When zinc-blende GaN (F-43m) (+0.5% uniaxial strain along [111]) is calculated with MACE-MPA-0 (machine-learned potential) (remark: without LO-TO splitting), the highest optical phonon frequency at Γ is 497 cm-1. Experiment gives unstrained GaN (F-43m) a highest zone-centre phonon of 552 cm⁻¹.
When cubic CsPbF₃ is calculated with PET-OMAD-S (machine-learned potential) (remark: without LO-TO splitting), the highest optical phonon frequency at Γ is 181 cm-1.
When gahnite (ZnAl₂O₄) (biaxially strained by +3% in the (001) plane) is calculated with PBE (remark: without LO-TO splitting), the highest optical phonon frequency at Γ is 711 cm-1. In experiments on unstrained ZnAl2O4 (Fd-3m), the highest zone-centre phonon is 758 cm⁻¹ (single crystal, Raman).
When NaCl-type YSe is calculated with r2SCAN (remark: without LO-TO splitting), the highest optical phonon frequency at Γ is 206 cm-1.